Calculated properties

Within HSE06 hybrid DFT, Li at the Pd position in YPdZnGe2 (yttrium palladium zinc germanide) (I-4m2) (site fraction 1/5) is found to have a DOS near EF (about ±0.4 eV) of 0.178 states/eV per atom.
Lu at the U position in UFeC2 (uranium iron carbide) (P4/nmm) (site fraction 1/8) was studied in r²SCAN+SOC, where its DOS near EF (about ±0.4 eV) equals 1.017 states/eV per atom.
Within DFT (PBEsol), neutral antisite Ge on the Nb sublattice in NbPtGe (niobium platinum germanide) (P-6m2) (36-atom supercell) is found to have a DOS near EF (about ±0.4 eV) of 0.610 states/eV per atom.
CaPt5Sb (P-1) was studied in DFT (PBEsol), where its DOS near EF (about ±0.4 eV) equals 0.612 states/eV per atom.
Within DFT (PBEsol), iron monoaluminide (Pm-3m) is found to have a DOS near EF (about ±0.4 eV) of 1.161 states/eV per atom, a spin polarisation in the vicinity of the Fermi level of -57.82 % and a largest on-site spin moment of 0.706 μ_B. Experiment gives it an ordered moment of 0 μB (for Fe).
Au substituting for Ir in Mg3Ir2Cu (C2/m) (1 in 8) was studied in r²SCAN-L, where its DOS near EF (about ±0.4 eV) equals 0.290 states/eV per atom.
Within HSE06 hybrid DFT, CuSn2 (Fm-3m) (remark: doubtful) is found to have a DOS near EF (about ±0.4 eV) of 0.419 states/eV per atom.
CrTi2CN2 (I4mm) was studied in optB86b-vdW (remark: not the ground state), where its DOS near EF (about ±0.4 eV) equals 0.374 states/eV per atom, its spin polarisation in the vicinity of the Fermi level equals 7.76 % and its largest on-site spin moment equals 2.281 μ_B.